* PtBiS in P2₁3, No. 198: WC density of states within about 0.4 eV of the Fermi level 0.442 states/eV per atom
* Hf₂MnCo₃ in R3̄m, No. 166: PET-OMat-S (machine-learned potential) bulk modulus 164 GPa
* KYO₂ in P6₃/mmc, No. 194, 10 GPa: DFT-PBEsol lattice constant a 3.344 Å, lattice constant c 11.83 Å, density 4.636 g/cm³, mean distance to the nearest neighbour 2.346 Å
* AgGa3As2Te2 in P-4m2: DFT-HSE06 calculated smallest direct gap 0.727 eV
* post-perovskite Fe₂O₃: DFT-r2SCAN magnetic moment 2.0 μB per atom; vs measured: Fe2O3 (γ (maghemite)): saturation moment per atom 0.478 μB (0 K)
* C₂H₈CdI₂N₄S₂ in P2₁/c, No. 14: SG4 calculated band gap 3.2 eV; vs measured: optical gap 3.83 eV (ultraviolet cut-off of the transmission spectrum)
* Cs₄Rb₄ZnHgBi₄ in C2/m, No. 12: r²SCAN+D3(BJ) electron effective mass 0.25 electron masses
* Na₂CaBe₂F₈ in R3̄m, No. 166: HSE06+BSE binding energy of the lowest direct exciton 1.880 eV, energy of the lowest bright exciton 7.623 eV, refractive index at 589 nm with excitons 1.447
* TiMo₅Ir₂ in P4̄m2, No. 115, uniaxially strained by +4.5% along [100]: DFT-r2SCAN volume 16 Å³ per atom
* V₂FeNi₅ in Cmmm, No. 65, in the unit cell of V₂FePt₅: DFT-PBEsol (remark: doubtful) mean distance to the nearest neighbour 2.692 Å, mean distance from the Ni site to its 12 nearest neighbours 2.705 Å
* Mg₂BeCd₃Te₆ in P3m1, No. 156: DFT-r2SCAN elastic Debye temperature 180.4 K
* UAs in P6₃/mmc, No. 194, starting prototype: wurtzite: DFT-HSE06 volume 32 Å³ per atom; vs measured: UAs (Fm-3m): volume 23.96 Å³/atom (diffraction)
* Zr₂CoNi in Amm2, No. 38, uniaxially strained by -3% along [001]: DFT-r2SCAN lattice constant a 4.111 Å, lattice constant b 3.281 Å, lattice constant c 9.615 Å, density 7.685 g/cm³, mean distance to the nearest neighbour 2.635 Å, shortest distance from Zr to its first shell of neighbours 2.632 Å
* CaYCu2Ga in Imm2, on the lattice of CaYIr2Ga: HISS calculated band gap 0.0 eV
* Sc₃CoGa₃Ge₂ in P6̄2m, No. 189: MACE-MPA-0 (machine-learned potential) shear modulus (Hill average) 53.31 GPa, Young's modulus (Hill average) 135.6 GPa, elastic constant C11 149.9 GPa, elastic constant C12 68.34 GPa, elastic constant C13 72.02 GPa, elastic constant C33 169.7 GPa
* Ba3WO6 in Fm-3m: DFT-r2SCAN calculated band gap 3.1 eV
* MgNbCu₄ in F4̄3m, No. 216: DFT-PBEsol volume 14 Å³ per atom
* YWO₄ in I4₁/a, No. 88, 12 GPa: DFT-PBEsol density of states within about 0.4 eV of the Fermi level 0.650 states/eV per atom
* Pd3Si4 in C2/m, +2% biaxial strain in the (100) plane: DFT-r2SCAN (remark: doubtful: the average over energy may be far from the value at the Fermi level itself, and can even change the other way) density of states within about 0.2 eV of the Fermi level 0.327 states/eV per atom
* SnGeSeTe in R3m, No. 160: DFT-PBEsol lowest optical phonon at the zone centre (negative if imaginary) 68.53 cm⁻¹
* Ta4FeCu3 in P4/mmm: DFT (LDA) calculated band gap 0.0 eV
* WCo₂Ni in P4/mmm, No. 123, uniaxially strained by +2.4% along [001]: r²SCAN+rVV10 mean Fermi velocity 2.487 10⁵ m/s
* In₄NPSb₂ in R3m, No. 160: DFT-r2SCAN formation energy 0.0 eV per atom
* CaC₂-II, in the unit cell of EuC₂: DFT-PBEsol mean distance to the nearest neighbour 1.684 Å, mean distance from the Ca site to its 10 nearest neighbours 2.751 Å